Calculated properties

1. CaAg2 (Imma): DFT (r2SCAN) unit-cell edge length a 4.666 Å, b lattice parameter 7.267 Å, c 8.149 Å; vs expt.: a = 4.68, b = 7.26, c = 8.14 Å (diffraction, on the paper's own axes)
2. tantalum niobium carbide (TaNb3C5) (Cm, monoclinic): mBEEF density of states within about 0.4 eV of the Fermi energy 0.367 states/eV per atom
3. lanthanum nickel titanium oxide (La2NiTiO6) (R-3, rhombohedral), (11-20) face, thickness t = 5.6 Å: hybrid DFT (HSE06) (remark: not the ground state) conduction band minimum below the vacuum level 2.04 eV
4. PdAgO3 (Cmmm), neutral O vacancy (3-fold site), 30-atom cell: hybrid DFT (HSE06) density of states within about 0.4 eV of the Fermi energy 0.246 states/eV per atom